| Compound | Symmetry | System | Method | Remark | Result | observed |
|---|---|---|---|---|---|---|
| ordered Mg0.75Hg0.25S | No. 215 | - | r2SCAN | - | isotropic average of the lattice thermal conductivity tensor at room temperature 5.662 W m⁻¹ K⁻¹; directionally averaged lattice thermal conductivity at room temperature without isotope scattering 5.791 W m⁻¹ K⁻¹ | - |
| CrMn2Ga | Fm-3m | +2.4% biaxial strain in the (001) plane, other dimensions held | r2SCAN | doubtful: the run may have ended in a false, metastable or unconverged electronic or spin state | frequency of the lowest Γ-point optical mode (negative values denote imaginary frequencies) 160.8 cm^-1 | - |
| BiSbSSe2 | No. 8 | - | rVV10 | - | Voigt–Reuss–Hill shear modulus 21.12 GPa; Young's modulus E in the Hill approximation 53.07 GPa; highest Gamma-point phonon wavenumber of the calculated cell 227.2 cm^-1; Voigt-Reuss-Hill Poisson ratio ν_VRH 0.257 | - |
| InB3AsBi3 | Amm2 | - | HISS | - | mean atomic volume 21.9 Å3/atom | - |
| MgRbAsCl6 | No. 149 | - | TASK | - | theoretical minimum direct band gap 4.447 eV | - |
| PbZr2Ca2GeO10 | No. 1 | - | PBEsol | doubtful: the cell and its end members may not have kept one structure | alloy formation enthalpy from the P-1 parent compounds CaZrGeO5 and CaZrPbO5 17.01 meV atom⁻¹ | - |
| intermetallic HfZrRu2Bi2 | No. 115 | with the lattice vectors of HfZrRu2Sb2 | PET-OMAD-S (machine-learned potential) | - | frequency of the lowest Γ-point optical mode (negative values denote imaginary frequencies) 74.60 cm^-1 | - |
| potassium bismuth zirconium oxide (KBiZr2O6) | No. 99 | - | r2SCAN | - | mean atomic volume 14.6 Å3/atom | - |
| barium rhodium tantalum oxide (Ba2RhTaO6) | No. 225 | - | r2SCAN | - | mean atomic volume 13.3 Å3/atom | - |
| lanthanum indium mercury silicide (LaIn2HgSi) | No. 107 | - | HSE06 | - | frequency of the lowest Γ-point optical mode (negative values denote imaginary frequencies) 45.49 cm^-1 | - |
| intermetallic ZrTi2CuCd2 | No. 139 | with the lattice vectors of ZrTi2CuIn2 | HSE06 | - | N(E) within ~0.4 eV of E_F 0.515 states/eV per atom; spin polarisation near the Fermi level 11.41 %; maximum local spin moment 1.429 μB | - |
| intermetallic BaCoIrCu | No. 8 | - | r²SCAN+rVV10 | - | net magnetization 0.45 μB per atom | - |
| LaYO3 | P21/m | - | HSE06 | - | mean atomic volume 18.6 Å3/atom | - |
| intermetallic AuZn5 | No. 189 | under 2.5 GPa pressure | HSE06 | - | mean atomic volume 14.7 Å3/atom | - |
| InCa2SbO6 | No. 12 | - | SevenNet-0+D3(BJ) (machine-learned potential) | without LO-TO splitting | highest phonon wavenumber at q = 0 (without LO–TO splitting) 719 cm^-1 | - |
| barium zinc copper silicide (BaZnCuSi) | No. 160 | - | PBEsol | - | θ_D^el 273.3 K | - |
| yttrium silver aluminum silicide (Y3AgAl3Si2) | No. 189 | - | LDA | - | mean atomic volume 18.9 Å3/atom | - |
| magnesium lithium vanadium oxide (MgLiVO4) | No. 63 | - | r2SCAN | - | frequency of the lowest Γ-point optical mode (negative values denote imaginary frequencies) 115.9 cm^-1 | - |
| intermetallic HfNi3 | No. 221 | with the lattice vectors of HfIr3 | SOGGA | without LO-TO splitting | highest phonon wavenumber at q = 0 (without LO–TO splitting) 153 cm^-1 | - |
| disodium cyanamide (Na2CN2) | No. 12 | - | HSE06 | - | theoretical minimum direct band gap 4.711 eV | - |
| 3R-molybdenum diselenide | No. 160 | -0.8% axial strain in the [0001] direction | HSE06+D3(BJ) | - | theoretical E_g 1.34 eV | MoSe2 (3-layer polytype, R3m): optical gap 1.51 eV (nanostructure, 2 layers, photoluminescence) |
| gallium vanadate (GaVO4) | No. 82 | under 2 GPa pressure | GAM | - | mean atomic volume 17.1 Å3/atom | - |
| ordered Hf1.5Ti0.5Pd | No. 99 | - | TM | - | mean atomic volume 18.2 Å3/atom | - |
| Sc6As2PSb3 | No. 12 | - | PBEsol | - | average distance from the Sc site to its 6 nearest neighbors 2.792 Å | - |
| scandium zirconium oxide (Sc3ZrO) | No. 221 | with the lattice vectors of Y3ZrO | PBEsol | - | theoretical E_g 0.00 eV | - |
| intermetallic PdAu2Zn | No. 99 | - | LDA | - | N(E) within ~0.2 eV of E_F 0.308 states/eV per atom; average electron speed at the Fermi level 9.100 10⁵ m/s | - |
| magnesium hafnium nitride (MgHfN2) | No. 166 | - | HSE06 | - | frequency of the lowest Γ-point optical mode (negative values denote imaginary frequencies) 160.9 cm^-1 | - |
| manganese nickel oxide (MnNiO2) | No. 65 | under 4 GPa pressure | PBEsol | without LO-TO splitting | highest phonon wavenumber at q = 0 (without LO–TO splitting) 463 cm^-1 | - |
| intermetallic TaMo5Ir2 | No. 115 | - | rVV10 | doubtful: it includes the strain energy of another functional's geometry | ΔE_f -0.14 eV per atom | - |
| lanthanum cuprate (La2CuO4) | No. 64 | - | PBEsol | - | ΔE_f -2.64 eV per atom | - |
| ordered ReS1.5Te0.5 | No. 6 | - | HSE06+D3(BJ) | without LO-TO splitting | highest phonon wavenumber at q = 0 (without LO–TO splitting) 431 cm^-1 | - |
| intermetallic MgWRh2 | No. 123 | - | optB86b-vdW | - | N(E) within ~0.2 eV of E_F 0.606 states/eV per atom; average electron speed at the Fermi level 5.607 10⁵ m/s | - |